Calculated properties

Task: estimate the r2SCAN+rVV10 result for Cu2Hg2CdBe3Al2Te10 (C2).
Answer: V/N 27.5 Å³ per atom

Task: estimate the DFT (r2SCAN) result for GaBAs2(010) (#33).
Answer: surface energy 0.76 J/m2

Task: estimate the DFT (r2SCAN) result for AlReO4 (#12).
Answer: modulus of rigidity (G) 146 GPa and modulus of elasticity in tension 370 GPa

Q: What does DFT (r2SCAN) give for the (110) surface of MnRh3IrGa3 (Fd-3m)?
A: The surface energy is 1.80 J/m2.

Task: estimate the HSE06+D3 result for Ag2InAlTe4 (#121).
Answer: calculated smallest direct gap 1.14 eV, calculated band gap with SOC 0.91 eV, density 5.87 g cm⁻³ and decomposition energy ΔE_d (compound minus competing phases) 17 meV per atom

Task: estimate the r2SCAN+rVV10 result for PtTlSb (#216).
Answer: density 12.28 g cm⁻³, decomposition energy ΔE_d (compound minus competing phases) 173 meV per atom, cohesive energy of the solid 3.92 eV/atom and electronic density of states at the Fermi level N(E_F) 0.36 per eV per atom

Q: What does DFT (r2SCAN) give for Ca4Ni3O10 (#14)?
A: The B_0 is 125 GPa.

Task: estimate the an optimally tuned hybrid (PBE-based, with a spin-orbit correction) result for CuAl2PN4 (Pmn21).
Answer: calculated smallest vertical gap minus fundamental gap at the optimally tuned hybrid level 0.26 eV

Q: What does hybrid DFT (HSE06) give for RbTlIn2Te4 (#124)?
A: The calculated bandgap energy is 1.76 eV.

Q: What does DFT (r2SCAN) give for CsTiTa2S6 (#189) (remark: the magnetic order is undecided)?
A: The maximum atomic magnetic moment μ_max is 0.61 μ_B, the saturation magnetization is 0.11 T, the absolute value of the spin polarization at E_F is 50 % and the energy advantage of parallel spin alignment over the best alternative arrangement is 0.0 meV per magnetic atom.

Q: What does DFT (r2SCAN) give for CaPaF6(100) (#225) (remark: may be polar)?
A: The surface energy is 0.90 J/m2.

Q: What does DFT (r2SCAN) give for La2ZnO4 (#139)?
A: The ΔE_f is -3.04 eV/atom.

Task: estimate the DFT (r2SCAN) result for Mn4Rh3Pd2Cd3 (#123).
Answer: ⟨γ⟩_Wulff 1.08 J/m2, Wulff area fraction of the main facet family 47 %, equilibrium crystal shape (ECS) flatness 2.14, elongation of the equilibrium crystal shape 1, ECS sphericity 0.84 and ΔE_f (5 nm particle) -0.214 eV/atom

Task: estimate the DFT (r2SCAN) result for Hf2V3Re(11-20) (#194).
Answer: work function Φ 3.60 eV

Task: estimate the DFT (r2SCAN) result for B2 HfCo.
Answer: ΔE_f -0.41 eV/atom
When it is measured, the formation enthalpy is -85.7 kJ/mol (by direct synthesis calorimetry).

Q: What does r2SCAN+U give for Mn15O16 (#25)?
A: The V/N is 11.2 Å³ per atom.

Q: What does DFT (r2SCAN) give for Pd15Se2 (#47) (remark: the magnetic order is undecided)?
A: The magnetization M is 0.20 μB/atom.

Task: estimate the hybrid DFT (HSE06) result for CuZn2RhO4 (#164).
Answer: ΔE_f -1.17 eV/atom

Task: estimate the DFT (r2SCAN) result for TlVO3 (#11).
Answer: ΔE_f -2.09 eV/atom

Q: What does DFT (r2SCAN) give for Sc3InN2(10-12) (#194)?
A: The surface energy is 1.50 J/m2.

Q: What does DFT (r2SCAN) give for Fe2Co3Al (#164)?
A: The modulus of rigidity (G) is 122 GPa and the modulus of elasticity in tension is 306 GPa.

Task: estimate the DFT (r2SCAN) result for Ta8SbSe (Pmm2).
Answer: magnetization M 0.00 μB/atom

Task: estimate the HSEsol result for Li2SrCaMgSiN4 (#11).
Answer: calculated smallest direct gap 3.22 eV, calculated band gap with SOC 2.85 eV, density 3.52 g cm⁻³ and decomposition energy ΔE_d (compound minus competing phases) 54 meV per atom

Q: What does DFT (PBEsol) give for Ti2Fe4GeSi (#123)?
A: The density is 7.65 g cm⁻³ and the decomposition energy ΔE_d (compound minus competing phases) is 2 meV per atom.